[DFT-LDA] stishovite (SiO2), (0 0 1) facet, slab thickness = 4.0 Å: calculated band gap = 2.11 eV; vs observed: bulk SiO2 (P42/mnm): optical gap = 8.75 eV (single crystal, 290 K, optical absorption threshold)
[HSE] B2NP(11-20) slab (R3m, #160), slab thickness = 7.2 Å: electron affinity = 4.39 eV
[PET-MAD-S 1.6 (machine-learned potential)] Ta5NbN3 (Cm): bulk modulus = 239 GPa
[HSE] InTe, atomically thin sheet: ionization energy = 5.75 eV